Calculated properties

At the HSE06@PBE level, a free-standing 2D crystal of WMoO6 in #31 (2-layer-thick film) shows a theoretical smallest direct gap of 3.603 eV. According to BLYP, a (001)-oriented AgReO4 surface in #88 (8.7 Å thin film) has a theoretical smallest direct gap of 2.458 eV. According to HSE06@PBE, a (11-20)-oriented Li2TaNbO6 surface in #148 (5.2 Å thin film) has a theoretical smallest direct gap of 5.345 eV. At the PW91 level, GeSe2 in #43 shows a theoretical smallest direct gap of 1.547 eV. As measured, GeSe2 (P21/c) has a band gap of 2.5 eV (crystalline). According to WC, a (0001)-oriented SiGe surface in #166 (H-capped slab of thickness 19.2 Å) has a theoretical smallest direct gap of 1.053 eV. According to LAK, a (010)-oriented MgSn2O3 surface in #11 (8.0 Å thin film) has a theoretical smallest direct gap of 1.802 eV. At the HSE06@PBE level, a sheet of InTe in P63/mmc (3 layers) shows a theoretical smallest direct gap of 1.309 eV. Experimentally, InTe (P63/mmc) has a band gap of 2.1 eV (film, 1 layer, scanning tunnelling spectroscopy). According to DFT-PBEsol, a (110)-oriented TiSnS4 surface in #74 (12.5 Å thin film) has a theoretical smallest direct gap of 0.519 eV.